First-principles data

1. rhombohedral K<sub>4</sub>BeSb<sub>2</sub> (space group R-3m): HSE computed lowest direct bandgap 1.62 eV, crystallographic density D<sub>x</sub> 2.38 g/cm3, ΔE vs. competing phases -12 meV atom⁻¹
2. RbLiZn3S4 (space group I-4m2): HSEsol mean atomic volume 20.7 Å3/atom
3. BaV4O9 (space group P2/c): r2SCAN+U ΔH<sub>f</sub> -2.67 eV/atom
4. trigonal AlGeSbO<sub>6</sub> (space group P312): r²SCAN mean atomic volume 9.6 Å3/atom
5. ScNiGa (space group Pnma): r²SCAN ΔH<sub>f</sub> -0.68 eV/atom
6. cubic ZrVCrGa (space group F-43m): r2SCAN+rVV10 magnetic moment per atom 0.00 μ_B/atom
7. cubic Cs<sub>2</sub>BiPaO<sub>6</sub> (space group Fm-3m): r²SCAN ΔH<sub>f</sub> -2.25 eV/atom
8. cubic K<sub>2</sub>ReI<sub>6</sub> (space group Fm-3m): GGA-PBE mean atomic volume 42.1 Å3/atom; vs experimental value: K2ReI6 (Pc): volume = 38.75 Å³/atom (295 K, diffraction)